Simulation summary

Formula & Symmetry & Case & Functional & Result & measured \\
\hline
orthorhombic Ba2ScNbO6 & Amm2 & -3% (010) biaxial strain & DFT (PBEsol) & a 7.961 Å; length of lattice vector b 5.923 Å; lattice parameter c 5.653 Å; D_calc 6.336 g/cc; mean nearest-neighbour (NN) spacing 2.112 Å; shortest Ba–X distance (X in the first shell) 2.725 Å & - \\
tetragonal Ti5WMn4 & P4/mmm & under an applied pressure of 8 GPa & DFT (r2SCAN) & a 2.937 Å; lattice parameter c 15.17 Å; D_calc 8.162 g/cc; mean nearest-neighbour (NN) spacing 2.536 Å; shortest Ti–X distance (X in the first shell) 2.487 Å; distance from Ti to its farthest first-shell neighbor 2.937 Å & - \\
CrBiTe2 & R-3m & at 3 GPa & DFT (PBEsol) & a 3.628 Å; lattice parameter c 27.75 Å; D_calc 8.128 g/cc; mean nearest-neighbour (NN) spacing 2.726 Å; shortest Bi–X distance (X in the first shell) 3.059 Å; distance from Bi to its farthest first-shell neighbor 3.059 Å & - \\
ZrTi5C4 & P3m1 & - & DFT (r2SCAN) & a 3.108 Å; lattice parameter c 15.38 Å; D_calc 4.888 g/cc; mean nearest-neighbour (NN) spacing 2.119 Å & - \\
tetragonal Ti2MnIr2PdAl2 & P-4m2 & +1.6% (001) biaxial strain & DFT (r2SCAN) & a 4.316 Å; lattice parameter c 6.051 Å; D_calc 10.25 g/cc; mean nearest-neighbour (NN) spacing 2.612 Å; shortest Al–X distance (X in the first shell) 2.619 Å; distance from Al to its farthest first-shell neighbor 3.135 Å & - \\
Ag2CrO2 & P-3m1 & spins parallel & DFT (PBEsol) & a 2.913 Å; lattice parameter c 8.651 Å; D_calc 7.826 g/cc; mean nearest-neighbour (NN) spacing 2.061 Å & - \\
monoclinic ZrTa3C4 & C2/m & - & DFT (r2SCAN) & a 10.61 Å; length of lattice vector b 3.194 Å; lattice parameter c 5.540 Å; D_calc 12.25 g/cc; mean nearest-neighbour (NN) spacing 2.235 Å; lattice angle β of the conventional cell 100.1 deg & - \\
hexagonal CeCo3B2 & P6/mmm & - & DFT (r2SCAN) & a 5.021 Å; lattice parameter c 2.977 Å; D_calc 8.651 g/cc; mean nearest-neighbour (NN) spacing 2.214 Å; shortest B–X distance (X in the first shell) 2.078 Å; distance from B to its farthest first-shell neighbor 2.078 Å & a = 5.061, c = 3.038 Å (diffraction) \\
tetragonal Ti3Ru2Cu & P4/mmm & - & DFT (r2SCAN) & a 3.067 Å; lattice parameter c 9.200 Å; D_calc 7.852 g/cc; mean nearest-neighbour (NN) spacing 2.650 Å; shortest Ti–X distance (X in the first shell) 2.643 Å; distance from Ti to its farthest first-shell neighbor 2.665 Å & - \\
orthorhombic C2N2Te & Cmce & under an applied pressure of 3 GPa & HSE06+D3 & a 9.031 Å; length of lattice vector b 6.803 Å; lattice parameter c 12.24 Å; D_calc 3.173 g/cc; mean nearest-neighbour (NN) spacing 1.338 Å; shortest Te–X distance (X in the first shell) 2.076 Å & - \\
monoclinic C14H24Si2 & C2/m & under an applied pressure of 2 GPa & HSE06+D3 & a 13.31 Å; length of lattice vector b 10.09 Å; lattice parameter c 5.341 Å; D_calc 1.206 g/cc; mean nearest-neighbour (NN) spacing 1.130 Å; shortest C–X distance (X in the first shell) 1.080 Å & C14H24Si2 (C2/m): a = 14.083, b = 10.649, c = 5.723 Å (single crystal, 173 K, single-crystal X-ray diffraction, on the paper's own axes) \\
monoclinic ordered W0.5Mo0.5PSb & Cm & -2.4% (001) biaxial strain & DFT (r2SCAN) & a 11.75 Å; length of lattice vector b 3.207 Å; lattice parameter c 5.547 Å; D_calc 9.298 g/cc; mean nearest-neighbour (NN) spacing 2.484 Å; shortest W–X distance (X in the first shell) 2.463 Å & - \\
monoclinic PbCd2ZnSe4 & Cm & - & hybrid DFT (HSE06) & a 15.49 Å; length of lattice vector b 4.293 Å; lattice parameter c 8.152 Å; D_calc 5.786 g/cc; mean nearest-neighbour (NN) spacing 2.593 Å; lattice angle β of the conventional cell 120.6 deg & - \\
Sr12Si3GeO4 & Pm & - & DFT (r2SCAN) & a 7.134 Å; length of lattice vector b 10.11 Å; lattice parameter c 7.156 Å; D_calc 4.093 g/cc; mean nearest-neighbour (NN) spacing 2.689 Å; lattice angle β of the conventional cell 90.00 deg & - \\
trigonal ZrMoSi2C4 & P3m1 & 20% unlike-species pairs, P3m1 ordering & DFT (r2SCAN) & a 3.208 Å; lattice parameter c 11.08 Å; D_calc 4.897 g/cc; mean nearest-neighbour (NN) spacing 1.947 Å & - \\
tetragonal Co3Rh5 & P4/mmm & - & DFT (PBEsol) & a 2.629 Å; lattice parameter c 14.33 Å; D_calc 11.59 g/cc; mean nearest-neighbour (NN) spacing 2.544 Å & - \\
tetragonal CoPd2Ni9 & P4/mmm & - & DFT (r2SCAN) & a 3.593 Å; lattice parameter c 10.59 Å; D_calc 9.720 g/cc; mean nearest-neighbour (NN) spacing 2.489 Å & - \\
trigonal TeP2 & P-3m1 & under an applied pressure of 1 GPa & r2SCAN+D3(BJ) & a 3.670 Å; lattice parameter c 15.81 Å; D_calc 5.121 g/cc; mean nearest-neighbour (NN) spacing 2.548 Å; P-site bond distance averaged over the first neighbor shell 2.553 Å & - \\
monoclinic Au6CuAl2 & C2/m & +2.4% (001) biaxial strain & DFT (r2SCAN) & a 10.48 Å; length of lattice vector b 4.835 Å; D_calc 14.39 g/cc; mean nearest-neighbour (NN) spacing 2.615 Å; shortest Al–X distance (X in the first shell) 2.567 Å; distance from Al to its farthest first-shell neighbor 3.247 Å & - \\
rhombohedral TiSHCl & R3m & -0.8% (0001) biaxial strain & HSE06+D3 & a 3.214 Å; lattice parameter c 19.30 Å; D_calc 3.357 g/cc; mean nearest-neighbour (NN) spacing 2.157 Å; shortest Ti–X distance (X in the first shell) 1.856 Å; distance from Ti to its farthest first-shell neighbor 1.856 Å & - \\
monoclinic Ca3Ga4Si2 & C2/m & +1% axial strain in the [100] direction & DFT (r2SCAN) & a 11.52 Å; length of lattice vector b 4.146 Å; lattice parameter c 8.403 Å; D_calc 3.802 g/cc; mean nearest-neighbour (NN) spacing 2.659 Å; shortest Ga–X distance (X in the first shell) 2.392 Å & - \\
Be2SnGePAs3 & P1 & at 1.5 GPa & hybrid DFT (HSE06) & a 5.406 Å; length of lattice vector b 5.408 Å; lattice parameter c 6.639 Å; D_calc 4.860 g/cc; mean nearest-neighbour (NN) spacing 2.255 Å; shortest Ge–X distance (X in the first shell) 2.348 Å & - \\
CePd2Al3In5 & Cm & +1.5% biaxial strain in the (100) plane & DFT (PBEsol) & a 12.08 Å; length of lattice vector b 4.747 Å; lattice parameter c 9.536 Å; D_calc 7.284 g/cc; mean nearest-neighbour (NN) spacing 2.686 Å; shortest Al–X distance (X in the first shell) 2.465 Å & - \\
monoclinic Ti2ZrMoSe8 & C2/m & -1.5% (100) biaxial strain & r2SCAN+rVV10 & a 12.43 Å; length of lattice vector b 7.053 Å; lattice parameter c 6.107 Å; D_calc 5.672 g/cc; mean nearest-neighbour (NN) spacing 2.558 Å; shortest Se–X distance (X in the first shell) 2.530 Å & - \\
tetragonal Mg4Pd3In & P4/mmm & -1.2% axial strain in the [001] direction & DFT (r2SCAN) & a 4.501 Å; lattice parameter c 6.717 Å; D_calc 6.483 g/cc; mean nearest-neighbour (NN) spacing 2.768 Å; shortest Mg–X distance (X in the first shell) 2.726 Å; distance from Mg to its farthest first-shell neighbor 3.183 Å & - \\
triclinic C8H7BrO2 & P-1 & under an applied pressure of 2 GPa & r2SCAN+D3(BJ) & a 6.873 Å; length of lattice vector b 7.224 Å; lattice parameter c 7.553 Å; D_calc 2.143 g/cc; mean nearest-neighbour (NN) spacing 1.184 Å; shortest C–X distance (X in the first shell) 1.079 Å & C8H7BrO2 (P-1): a = 7.11, b = 7.747, c = 7.835 Å (single crystal, 173 K, single-crystal X-ray diffraction, on the paper's own axes) \\
KYbBr3 & Pm-3m & -0.75% biaxial strain in the (111) plane & hybrid DFT (HSE06) & a 5.629 Å; D_calc 4.207 g/cc; mean nearest-neighbour (NN) spacing 3.043 Å; shortest Yb–X distance (X in the first shell) 2.815 Å; distance from Yb to its farthest first-shell neighbor 2.815 Å; lattice strain perpendicular to the (111) planes 0.847 % & - \\
monoclinic Y6AsBi3Sb2 & C2 & -1.5% axial strain in the [100] direction & DFT (r2SCAN) & a 7.489 Å; length of lattice vector b 13.19 Å; lattice parameter c 7.633 Å; D_calc 6.905 g/cc; mean nearest-neighbour (NN) spacing 3.028 Å; shortest Sb–X distance (X in the first shell) 3.086 Å & - \\
tetragonal Cs2FeBrF6 & I4/mmm & FM & DFT (r2SCAN) & a 7.033 Å; lattice parameter c 8.061 Å; D_calc 4.294 g/cc; mean nearest-neighbour (NN) spacing 2.192 Å & - \\
Cu2O & Imma & - & DFT (r2SCAN) & a 6.620 Å; length of lattice vector b 7.477 Å; lattice parameter c 3.151 Å; D_calc 6.094 g/cc; mean nearest-neighbour (NN) spacing 1.863 Å; shortest O–X distance (X in the first shell) 1.859 Å & Cu2O (cuprite, Pn-3m): density = 6.14 g/cm³ (298 K, specific gravity) \\
NbCdI4 & C2/m & - & r2SCAN+D3(BJ) & a 14.94 Å; length of lattice vector b 3.890 Å; lattice parameter c 7.770 Å; D_calc 5.862 g/cc; mean nearest-neighbour (NN) spacing 2.857 Å; lattice angle β of the conventional cell 116.6 deg & - \\
tetragonal Cu2ZnGaTe4 & I-4 & +1% axial strain in the [100] direction & DFT (r2SCAN) & a 6.022 Å; lattice parameter c 11.93 Å; D_calc 5.930 g/cc; mean nearest-neighbour (NN) spacing 2.576 Å; shortest Zn–X distance (X in the first shell) 2.637 Å; distance from Zn to its farthest first-shell neighbor 2.640 Å & - \\